PBE0 predicts that the Zr_Hf defect in Hf2S7Sn2Te in No. 8 (1 out of 4) has a calculated widest gap near the Fermi level of 1.270 eV and a calculated gap between filled and empty levels of 1.270 eV.

BLYP gives the Sn_In defect (site 1 of 2) in AlGaIn2S6 in No. 146 (1 out of 6) a calculated widest gap near the Fermi level of 0.623 eV and a calculated gap between filled and empty levels of 0.000 eV.

HSE06@PBE gives the Si_Ge defect (site 1 of 2) in ST12 germanium (1 out of 24) a calculated widest gap near the Fermi level of 0.835 eV and a calculated gap between filled and empty levels of 0.835 eV.

When undoped GeO2 (hexagonal, quartz type, P3121) is measured, the band gap is 6.6 eV. DFT-PBE gives the Bi_Ge defect in hexagonal germania (with 16.7% bismuth) a calculated widest gap near the Fermi level of 2.290 eV and a calculated gap between filled and empty levels of 0.286 eV.

Experiment gives undoped BeO (P63mc) a band gap of 10.6 eV. DFT-PBE predicts that the neutral V_Be defect in wurtzite beryllia (biaxially strained by +2.4% in the (0001) plane, cell of 36 atoms) has a calculated widest gap near the Fermi level of 6.596 eV and a calculated gap between filled and empty levels of 0.000 eV.

Experimentally, BaS (Fm-3m) has a band gap of 3.88 eV. DFT-PBE gives rock-salt barium sulphide a calculated widest gap near the Fermi level of 2.233 eV and a calculated gap between filled and empty levels of 2.233 eV.

B3LYP gives Cd substituting for Ga (site 2 of 2) in ScGaAlN3 in P3m1 (1 in 6) a calculated widest gap near the Fermi level of 3.129 eV and a calculated gap between filled and empty levels of 0.000 eV.

DFT-PBE predicts that the neutral V_As defect in a sheet of AsGeSe (supercell size: 24 atoms) has a calculated widest gap near the Fermi level of 0.698 eV and a calculated gap between filled and empty levels of 0.000 eV.